DFT results

LiCuO in I4/mmm / DFT-r2SCAN (remark: no self-trapped carrier was found) / electron self-trapping energy: 0.00 eV
TmPd6Bi in Fm-3m / DFT-r2SCAN (remark: 4f moments left out) / net magnetic moment: 0.00 μB per atom
(100) Mn5Co3 surface in Cmmm / RPBE / adsorption energy of N by RPBE: -0.91 eV
Ca2MnF6 in I4/mmm, (103) surface / HSE06, as a correction to r2SCAN+U+rVV10 / ionisation energy by HSE06: 7.67 eV / electron affinity by HSE06 at the most stable face: 1.18 eV
TaNb8Mo7O32 in Fmmm / r2SCAN+U / formation energy: -2.63 eV per atom
CoCd12As23 in P1 / r2SCAN+rVV10 / largest atomic moment: 1.81 μB / magnetisation: 0.00 T / lead of parallel spins over the best other order: -3 meV per magnetic atom
gadolinium gallium garnet (Gd3Ga5O12), Zn at an interstitial site / DFT-r2SCAN (remark: with the framework broken) / binding energy of one added Zn atom: -4.76 eV
(110) BaCu9Sn4 surface in I4/mcm / DFT-r2SCAN / work function: 3.10 eV
CaZnSe2 in Pmn21 / r2SCAN+rVV10 / volume: 23.8 Å³ per atom
Sb2Te3 in C2/m / r2SCAN+D4 / net magnetic moment: 0.00 μB per atom
kesterite-type Cu2ZnSnS4 / DFT-r2SCAN / formation energy: -0.58 eV per atom [observed: formation enthalpy -468 kJ/mol (at 298 K, by reaction calorimetry from simple sulphides)]
chalcopyrite ZnGeP2 / an optimally tuned hybrid (PBE-based) / tuned share of exact exchange at short range: 21.4 % / spread of the Wannier function that it's tuned on: 1.93 Å²